Simulation summary

## hexagonal Sr2CsAsCl2 (P-6m2), +0.75% shear strain between [0001] and [1-100]
WC results
theoretical direct band gap: 0.487 eV

## calcite-type cadmium carbonate, +4.5% biaxial strain in the (0001) plane
CHGNet 0.3.0 (machine-learned potential) results
volume: 12.3 Å^3/atom
observed: unstrained CdCO3 (R-3c): volume 11.39 Å³/atom (diffraction)

## trigonal PtZnRb2Cl6 (P-3m1)
PBEsol results
volume: 25.0 Å^3/atom

## tetragonal Co8MnPrGe2 (I4_1/amd)
PBE results
formation energy from the elements: -0.15 eV per atom

## rhombohedral Sn2Ge3Si3 (R3m)
PET-OMAD-S (machine-learned potential) results
second-order elastic constant C44: 26.87 GPa

## rhombohedral SbY3O6 (R3)
PBEsol results
theoretical band gap: 2.99 eV

## orthorhombic ZnSn2O3 (Cmme)
rev-vdW-DF2 results
volume: 18.1 Å^3/atom

## trigonal MoWCr2N4 (P-3m1), P3m1 order with 18% unlike pairs
PBE results
N(E) within ~0.4 eV of EF: 0.621 states/eV per atom
energy measured from that of the P3m1 ordering with an unlike-pair fraction of 9%: 6.959 meV atom⁻¹

## rhombohedral CuLi4F5 (R-3m)
PET-MAD-S 1.6 (machine-learned potential) results
formation energy from the elements: -2.75 eV per atom

## rhombohedral Ag4BaPSb (R3m)
revPBE results
theoretical band gap: 0.00 eV

## cubic VMg3O4 (Pm-3m)
vdW-DF-C09 results
total magnetic moment per atom: 0.00 μB/atom

## W3MoS8 (Imm2)
PBE+D3(BJ) results
mh* (harmonic average over directions): 0.658 m_0

## zinc-blende aluminum antimonide, on the lattice of GaSb
SevenNet-l3i5 (machine-learned potential) results
longitudinal acoustic velocity (polycrystalline average): 4.257 km s⁻¹
isotropic aggregate VS: 1.870 km s⁻¹
elastic-constant Debye temperature TD: 203.9 K
observed: unstrained AlSb (F-43m): longitudinal speed of sound 4.91 km/s, transverse speed of sound 2.84 km/s; unstrained AlSb (zincblende, F-43m): Debye temperature 292 K (300 K)

## orthorhombic Ni3PtGe4 (Cmmm), at 2 GPa
PET-OMat-S (machine-learned potential) results
volume: 13.8 Å^3/atom

## orthorhombic Mn2CdO5 (Cmcm)
r2SCAN results
total magnetic moment per atom: 0.75 μB/atom

## wurtzite gallium phosphide, -1.5% biaxial strain in the (0001) plane
HSE06@PBE results
theoretical band gap: 2.06 eV
observed: GaP (P63mc): band gap 2.19 eV (nanostructure, film, 10 K, photoluminescence excitation)